DFT results

rev-vdW-DF2 gives WSSe (space group P3m1) ((0001) in-plane biaxial strain of +0.8%) an effective mass of electrons of 0.43 m_0.
WC predicts that SiO2 (space group P6222) ((10-10) in-plane biaxial strain of +2.4%) (remark: doubtful: the result may have an error that comes from the set-up or the analysis) has an effective mass of electrons of 1.25 m_0. As measured, SiO2 (amorphous) has an electron mass of 0.5 m_e (film, tunnelling effective mass, thermally grown thin oxide, Fowler-Nordheim tunnelling).
r²SCAN predicts that LiPt2Sn (space group P63/mmc) (-0.75% biaxial strain in the (0001) plane) has an energy relative to the unstrained structure of 1.932 meV per atom and an average of the two in-plane principal stresses (tension taken as positive) of -1.678 GPa.
PET-OMat-S+D3(BJ) (machine-learned potential) gives β-GaS (space group P63/mmc) ((0001) in-plane biaxial strain of +0.8%) a mean atomic volume of 21.8 Å3/atom. Experiment gives unstrained GaS (P63/mmc) a volume of 21.57 Å³/atom (diffraction).
PBE predicts that Ta5Al2C3 (space group R-3m) has an a of 3.100 Å, a unit-cell parameter c of 49.87 Å, a crystal density of 11.94 g/cm3, an avg. NN distance r_NN of 2.327 Å, a minimum first-shell distance around Ta of 2.183 Å and a distance from tantalum to the furthest atom in its first coordination sphere of 2.223 Å.
PBEsol predicts that SrPbHfTiO6 (space group I-4) ((100) in-plane biaxial strain of +2%) has a calculated E_gap of 2.50 eV.
PBE predicts that rock-salt YN (space group Fm-3m) has a Hill-averaged shear modulus G_H of 120.9 GPa, a VRH-averaged elastic modulus E of 289.5 GPa, a C11 of 314.5 GPa, a C12 of 81.61 GPa and a C44 of 124.0 GPa.
HSE06 predicts that a sheet of InSbSTe2 (at the lattice parameters of BiSbSTe2) has a calculated min. direct gap of 1.494 eV.
SevenNet-0 (machine-learned potential) predicts that ordered Sn0.75Ge0.25O2 (space group Pmm2) has a relative energy vs. Immm ordering of 5.234 meV per atom.
revPBE gives corundum V2O3 (space group R-3c) (at 15 GPa) a N(E_F) of 0.163 states/eV per atom, a spin polarization near E_F of 2.89 % and a largest on-site spin moment of 0.878 μ_B. Measurements on V2O3 (R-3c) at ambient pressure find an ordered moment of 1.2 μB (for V).
PBE gives Cd3Hg2Zn2Te7 (space group R3m) ((0001) in-plane biaxial strain of +0.75%) a mean atomic volume of 34.8 Å3/atom.
PBEsol predicts that Ni3PdGe4 (space group Pm) has a mean atomic volume of 13.8 Å3/atom.
r²SCAN predicts that Na2PdC2 (space group P-3m1) has a mean atomic volume of 17.8 Å3/atom.
PBEsol predicts that CoAgCu2Al6 (space group P3m1) (-1.6% uniaxial strain along [0001]) has a D(E) averaged from about 0.2 eV below to about 0.2 eV above E_F of 0.197 states/eV per atom and a tension-positive uniaxial stress of -4.348 GPa.
PBE gives cubic spinel CdIn2O4 ((001) in-plane biaxial strain of +2.4%) a mean atomic volume of 14.7 Å3/atom. As measured, unstrained CdIn2O4 (Fd-3m) has a volume of 13.75 Å³/atom (diffraction).
PBE predicts that AlAsO4 (space group P3121) has a mean atomic volume of 14.6 Å3/atom. In the lab, it shows a volume of 13.68 Å³/atom (diffraction).
GLLB-SC gives a sheet of ordered W0.5Mo0.5O3 (-1% in-plane biaxial strain) a hole eff. mass (directional harmonic avg.) of 1.242 m_0.
r2SCAN+rVV10 predicts that Fe2CoNi (space group P4/mmm) has a N(E_F) of 0.898 states/eV per atom, an average v_F of 3.706 10⁵ m/s and a largest on-site spin moment of 2.844 μ_B.
PBEsol gives Na3NbO8 (space group I-42m) (remark: without LO-TO splitting) an ω_max(Γ) of 904 cm-1.
AM05 predicts that B20 CoSi has a lowest zone-center optical phonon frequency (negative if imaginary) of 215.0 cm-1.
MACE-MPA-0 (machine-learned potential) predicts that MgZnNI (space group R3m) (at 4 gigapascals) has a mean atomic volume of 16.6 Å3/atom.
PBE+D4 predicts that ordered In0.5Ga0.5Te (space group R3m) has an E_form of -0.26 eV atom⁻¹.
PBE gives RbLaHf2S6 (space group P4/mmm) an effective mass of electrons of 0.25 m_0.
PET-OMat-S (machine-learned potential) predicts that orthorhombic LaScO3 (space group Pnma) ((001) in-plane biaxial strain of +2%) has a mean atomic volume of 13.9 Å3/atom. In the lab, unstrained LaScO3 (Pnma) shows a volume of 13.31 Å³/atom (diffraction).
PET-MAD-S 1.6 (machine-learned potential) predicts that ordered Hf0.5Zr0.5N (space group P4/nmm) has an E_form of -1.95 eV atom⁻¹.
MACE-MPA-0 (machine-learned potential) predicts that lonsdaleite Si ((0001) in-plane biaxial strain of -2.25%) (remark: without LO-TO splitting) has an ω_max(Γ) of 448 cm-1. Experimentally, unstrained Si (4-layer polytype, P63/mmc) has a highest zone-centre phonon of 516 cm⁻¹ (powder, Raman at room temperature).
PET-MAD-S 1.6 (machine-learned potential) predicts that ordered W0.75Mo0.25Se3 (space group P4/mmm) (remark: without LO-TO splitting) has an ω_max(Γ) of 286 cm-1.
PET-OMat-S (machine-learned potential) gives V2Ir3Cu3 (space group P-4m2) (at 20 GPa) a mean atomic volume of 12.3 Å3/atom.
r²SCAN gives TaMoCN (space group Cm) a calculated E_gap of 0.00 eV.
PBEsol predicts that Cd2SbBr (space group P3m1) (remark: without LO-TO splitting) has an ω_max(Γ) of 176 cm-1.
PBEsol gives ordered Ga0.5Al0.5N (space group P3m1) (biaxially strained by +2% in the (0001) plane, cell otherwise fixed) a hole eff. mass (directional harmonic avg.) of 0.899 m_0, an energy relative to the unstrained structure of 12.67 meV per atom and an average of the two in-plane principal stresses (tension taken as positive) of 9.079 GPa.
PBE predicts that InTaO4 (space group Cmc21) (on the lattice of TlTaO4) has an avg. NN distance r_NN of 2.019 Å and an average of the 6 shortest interatomic distances from the In site of 2.333 Å.